tetragonal RuCuAl intermetallic in I4mm; PET-OMat-S (machine-learned potential); ΔEf -0.18 eV per atom
TiNb2N3 in P-6m2; MACE-MPA-0 (machine-learned potential); atomic volume 10.6 Å³ per atom
T2-Al2MgC2, (11-20) plane strained biaxially by +1.6%; PET-OMat-S (machine-learned potential); atomic volume 11.8 Å³ per atom [experimental value: unstrained Al2MgC2 (P-3m1): volume 11.49 Å³/atom (298 K, diffraction)]
rhombohedral Al2PN in R3m; PET-OMAD-S (machine-learned potential); ΔEf -0.70 eV per atom